At the HSE06 hybrid DFT level, orthorhombic Nb3AsP2 in No. 43 shows a calculated energy gap of 0.00 eV.
At the PBE0 level, monoclinic Au2In2SeS3 in No. 5 shows a calculated energy gap of 2.92 eV.
According to RPBE, Ni6Al7In2 in R3 (+2.4% uniaxial strain along [1-100], other dimensions held) has a calculated energy gap of 0.00 eV.
At the DFT (PBEsol) level, hexagonal Li2PbSi in No. 194 (at the lattice parameters of Mg2PbSi) shows a calculated energy gap of 0.00 eV.
According to DFT (PBEsol), orthorhombic TiWO5 in No. 31 has a calculated energy gap of 0.68 eV.
When Si0.5Ge0.5 (alloy, amorphous) is measured, the optical gap is 1.45 eV (film, hydrogenated a-Si,Ge:H, about 50 at.% Ge, glow discharge, Tauc plot). According to revPBE, wurtzite Si0.5Ge0.5 in No. 186 has a calculated energy gap of 0.38 eV.
According to PBEsol+D3(BJ), ZnAl6SiN8 in Pm (-1.5% biaxial strain in the (010) plane) has a calculated energy gap of 3.43 eV.
According to DFT (PBEsol), hexagonal Na2Sr2CS in No. 174 has a calculated energy gap of 0.00 eV.
In the lab, unstrained Si3N4 (amorphous) shows a band gap of 5.0 eV (298 K). At the HSE06@PBE level, beta-Si3N4 (-2.25% (10-10) biaxial strain, out-of-plane dimension fixed) shows a calculated energy gap of 6.09 eV.
At the optB88-vdW level, orthorhombic ZrTi2N3 in No. 71 ([010] axis strained uniaxially by -3%) shows a calculated energy gap of 0.00 eV.
In experiments on BaZrO3 (Pm-3m), the band gap is 5.02 eV (powder, diffuse reflectance). At the DFT (PBE) level, cubic perovskite BaZrO3 shows a calculated energy gap of 3.12 eV.
At the rev-vdW-DF2 level, hexagonal AlBAs2 in No. 189 shows a calculated energy gap of 0.00 eV.
At the vdW-DF-C09 level, tetragonal LaMnAsBi in No. 139 shows a calculated energy gap of 0.00 eV.
Experimentally, unstrained WMoS4 (alloy, P63/mmc) has a band gap of 1.4 eV (photoluminescence at ambient conditions). According to r2SCAN+rVV10, WMoS4 in P-6m2 (+2% biaxial strain in the (0001) plane) has a calculated energy gap of 0.61 eV.
According to DFT (PBEsol), orthorhombic PbSrZr2O6 in No. 38 has a calculated energy gap of 3.50 eV.
According to HSE06@PBE, GaAlSb2 in Cm (+2.4% biaxial strain in the (001) plane) has a calculated energy gap of 0.57 eV.
At the HSE06@PBE level, orthorhombic Mg2TlAlCl8 in No. 65 (under 0.5 GPa) shows a calculated energy gap of 2.85 eV.
At the DFT (PBE) level, monoclinic Mg4PdZn in No. 12 ([010] axis strained uniaxially by -0.5%) shows a calculated energy gap of 0.00 eV.
According to r2SCAN meta-GGA, monoclinic MgCdGe2O4 in No. 6 (at the lattice parameters of MgCdSn2O4) has a calculated energy gap of 1.30 eV.
According to PBE0, trigonal ordered Ga0.5Al0.5N in No. 156 has a calculated energy gap of 4.87 eV.
At the DFT (PBE) level, orthorhombic LiAg3 in No. 65 (at the lattice parameters of AuAg3) shows a calculated energy gap of 0.00 eV.
Measurements on unstrained SiC (zincblende, F-43m) find a band gap of 2.42 eV (300 K, indirect). At the DFT (PBEsol) level, 3C-SiC (shear strain of +2.4% between the [001] and [110] directions) shows a calculated energy gap of 1.10 eV.
At the PBE0 level, orthorhombic InGa2N3 in No. 21 shows a calculated energy gap of 2.58 eV.
According to SCAN, orthorhombic RuTiS4 in No. 65 has a calculated energy gap of 0.00 eV.